PBEsol predicts that zinc telluride (P6$_3$mc, hexagonal) has a volume of 28 A^3/atom. As measured, ZnTe (F-43m) has a volume of 28.22 Å³/atom (diffraction).

PBE+D3 gives InBP$_2$ (R3m, rhombohedral) ((0001) biaxial strain, ε = +1%) a volume of 18 A^3/atom.

PBE+U gives FeNa$_5$Ge$_2$O$_8$ (C2, monoclinic) a volume of 15 A^3/atom.

LDA predicts that cubic zirconia has a volume of 10 A^3/atom. Experiment gives it a volume of 11.34 Å³/atom (diffraction).